Simulation summary

DFT-HSE06 predicts that CsTlSnF6 [P312] has a formation energy of -2.6 eV per atom.
DFT-PBEsol gives MnB4 [Immm] (spins 120° spiral) a volume of 7 Å³ per atom. Measurements on MnB4 (C2/m) find a volume of 7.33 Å³/atom (diffraction).
DFT-r2SCAN predicts that the Pu-Ga compound PuGa₂ [No. 191] has a volume of 20 Å³ per atom.
PET-MAD-S 1.6 (machine-learned potential) gives SnHgAg₂S₂Te₂ [No. 5] a formation energy of -0.2 eV per atom.
DFT-r2SCAN predicts that the scandium manganese gold carbide Sc₂MnAuC [No. 123] (remark: not the ground state) has a density of states within about 0.2 eV of the Fermi level of 0.390 states/eV per atom and a spin polarisation near the Fermi level of 21.63 %.
DFT-r2SCAN gives the Ti-Fe compound Ti₂Fe [No. 139] ((110) in-plane biaxial strain of +1.5%) a density of states within about 0.2 eV of the Fermi level of 1.098 states/eV per atom, a mean Fermi velocity of 2.546 10⁵ m/s, an energy relative to the unstrained cell of 3.778 meV/atom and a mean in-plane stress, positive in tension of 3.275 GPa.
DFT-r2SCAN gives the copper gallium aluminum telluride CuGa₄AlTe₈ [No. 111] (+1.5% [001] uniaxial strain) a volume of 31 Å³ per atom.
r2SCAN+D3(BJ) gives C₆H₂B₂Cl₂Se₄ [No. 2] ((001) biaxial strain, ε_∥ = -3%, ε_⊥ = 0) a mean distance to the nearest neighbour of 1.526 Å, a shortest distance from Se to its first shell of neighbours of 1.892 Å and a longest distance from Se to its first shell of neighbours of 1.925 Å.
rev-vdW-DF2 gives CO₂ (carbon dioxide) [No. 136] a bulk modulus of 8 GPa. When CO2 (Pa-3) is measured, the bulk modulus is 8 GPa (from measured speeds of sound).
DFT-HSE06 predicts that GaS [Pnnm] (remark: doubtful) has a mean electron effective mass of 0.65 electron masses.
MACE-MPA-0 (machine-learned potential) predicts that the Fe-Pd-Ni compound FePdNi [No. 107] has a shear modulus (Hill average) of 68.30 GPa, a Young's modulus (Hill average) of 180.6 GPa, an energy relative to the C2/m structure of 1.36 meV/atom, a Poisson's ratio (Hill average) of 0.322, a longitudinal speed of sound in a polycrystal of 5.251 km/s and a transverse speed of sound in a polycrystal of 2.690 km/s.
MS2 predicts that the La-Ir-Zn compound LaIrZn [No. 189] has a density of states within about 0.2 eV of the Fermi level of 0.481 states/eV per atom.
DFT-r2SCAN predicts that TiPt7 [P-6m2] has a bulk modulus of 261 GPa.
r2SCAN+D3(BJ) gives C6F8O4 [P-1] (-3% uniaxial strain along [100]) (remark: doubtful) a mean electron effective mass of 4.43 electron masses.
DFT-r2SCAN predicts that Al₁₀GaInN₁₀As₂ [No. 1] (+2% [100] uniaxial strain) has a lattice constant a of 6.302 Å, a lattice constant b of 6.572 Å, a lattice constant c of 8.554 Å, a density of 4.090 g/cm³, a mean distance to the nearest neighbour of 1.942 Å and a shortest distance from In to its first shell of neighbours of 2.184 Å.
PET-OMAD-S+D3(BJ) (machine-learned potential) predicts that PCl₂ [No. 2] has a bulk modulus of 11 GPa.